DFT-PBE run on AgLiH2O2 [Pm, #6] finished: density of states within about 0.2 eV of the Fermi level = 0.024 states/eV per atom
PET-MAD-S 1.6 (machine-learned potential) run on omega-Ta finished: volume = 18.2 Å³/atom [observed: Ta (P-421m): volume 18.44 Å³/atom (295 K, diffraction)]
DFT-PBE run on cubic perovskite ZrSrO3 (remark: without LO-TO splitting) finished: highest zone-center phonon = 539 cm-1
DFT (LDA) run on rock-salt ScS [Fm-3m] finished: elastic constant C44 = 39.31 GPa